First-principles data

rev-vdW-DF2 run on GeGa4Te7 [P-3m1, trigonal] finished: cell parameter a = 4.122 Å, cell length c = 21.73 Å, volumetric mass density = 6.466 g cm⁻³, ⟨d_NN⟩ = 2.828 Å, minimum first-shell distance around Ga = 2.762 Å, first-shell Ga bond distance (max.) = 3.046 Å
r²SCAN run on NaLaHfSnO6 [I-4, tetragonal], +0.8% uniaxial strain along [110] finished: cell parameter a = 5.662 Å, cell length c = 8.167 Å, volumetric mass density = 7.042 g cm⁻³, ⟨d_NN⟩ = 2.148 Å, minimum first-shell distance around La = 2.468 Å, first-shell La bond distance (max.) = 2.469 Å
GGA-PBEsol run on SnGe9Si2 [P3m1, trigonal], -1.2% biaxial strain in the (0001) plane finished: cell parameter a = 3.972 Å, cell length c = 20.05 Å, volumetric mass density = 5.021 g cm⁻³, ⟨d_NN⟩ = 2.440 Å, minimum first-shell distance around Ge = 2.416 Å, first-shell Ge bond distance (max.) = 2.637 Å
r²SCAN run on WMo2GeSi5 [Cm, monoclinic] finished: cell parameter a = 12.06 Å, b lattice parameter = 4.565 Å, cell length c = 4.550 Å, volumetric mass density = 7.946 g cm⁻³, ⟨d_NN⟩ = 2.588 Å, ∠(a, c) of the conventional cell = 100.7 °
GGA-PBE run on Ni4Ti2V2Ge7 [I4/mmm, tetragonal] finished: cell parameter a = 12.87 Å, cell length c = 5.054 Å
GGA-PBEsol run on Cs2Pb2Cl3Br3 [Pmm2] finished: cell parameter a = 5.744 Å, b lattice parameter = 8.089 Å, cell length c = 8.191 Å, volumetric mass density = 4.478 g cm⁻³, ⟨d_NN⟩ = 3.026 Å
PBE+D3(BJ) run on W3MoTe8 [Pm] finished: cell parameter a = 6.278 Å, b lattice parameter = 3.488 Å, cell length c = 13.49 Å, volumetric mass density = 9.379 g cm⁻³, ⟨d_NN⟩ = 2.743 Å, ∠(a, c) of the conventional cell = 91.90 °
GGA-PBEsol run on IrCo2 [P-3m1, trigonal] (remark: not the ground state) finished: cell parameter a = 2.596 Å, cell length c = 6.134 Å, volumetric mass density = 14.38 g cm⁻³, ⟨d_NN⟩ = 2.474 Å, minimum first-shell distance around Ir = 2.596 Å, first-shell Ir bond distance (max.) = 2.597 Å
GGA-PBE run on Ge3Si3N8 [Pm, monoclinic], +1.5% uniaxial strain along [100] finished: cell parameter a = 7.984 Å, b lattice parameter = 3.009 Å, cell length c = 7.886 Å, volumetric mass density = 4.202 g cm⁻³, ⟨d_NN⟩ = 1.774 Å, minimum first-shell distance around Si = 1.735 Å
GGA-PBEsol run on Fe3O4 [F-43m, cubic] finished: cell parameter a = 8.321 Å, volumetric mass density = 5.338 g cm⁻³, ⟨d_NN⟩ = 1.924 Å [lab value: a = 8.394 Å (diffraction); Fe3O4 (magnetite, Fd-3m): density 5.17 g/cm³ (specific gravity)]
GGA-PBE run on Co3Ag2Cu [P3m1, trigonal], -0.8% biaxial strain in the (0001) plane finished: cell parameter a = 2.651 Å, cell length c = 26.38 Å, volumetric mass density = 9.435 g cm⁻³, ⟨d_NN⟩ = 2.547 Å, minimum first-shell distance around Ag = 2.651 Å, first-shell Ag bond distance (max.) = 2.804 Å
GGA-PBE run on Hf3CoNiSi3 [Amm2, orthorhombic], +0.8% biaxial strain in the (001) plane finished: cell parameter a = 12.94 Å, b lattice parameter = 3.860 Å, cell length c = 9.845 Å, volumetric mass density = 9.958 g cm⁻³, ⟨d_NN⟩ = 2.462 Å, minimum first-shell distance around Hf = 2.697 Å
GGA-PBE run on In2GaAsSb2 [Imm2, orthorhombic], +2.25% uniaxial strain along [010] finished: cell parameter a = 4.481 Å, b lattice parameter = 13.80 Å, cell length c = 6.261 Å, volumetric mass density = 5.300 g cm⁻³, ⟨d_NN⟩ = 2.670 Å, minimum first-shell distance around Sb = 2.707 Å
PBE+U run on TlMn7O12 [Im-3, cubic] finished: cell parameter a = 7.548 Å
GGA-PBEsol run on FeB-type TiSi, +1.5% biaxial strain in the (010) plane finished: cell parameter a = 6.549 Å, b lattice parameter = 3.585 Å, cell length c = 5.039 Å, volumetric mass density = 4.265 g cm⁻³, ⟨d_NN⟩ = 2.479 Å, minimum first-shell distance around Ti = 2.565 Å [lab value: TiSi (Pnma): a = 6.55, b = 3.64, c = 4.99 Å (published cell of synthetic TiSi, on the paper's own axes); unstrained TiSi (orthorhombic, Pnma): density 4.24 g/cm³]
rev-vdW-DF2 run on Mo2S2SeTe [P3m1, trigonal], -1% biaxial strain in the (0001) plane finished: cell parameter a = 3.261 Å, cell length c = 13.06 Å, volumetric mass density = 6.386 g cm⁻³, ⟨d_NN⟩ = 2.488 Å, minimum first-shell distance around Se = 2.536 Å, first-shell Se bond distance (max.) = 2.536 Å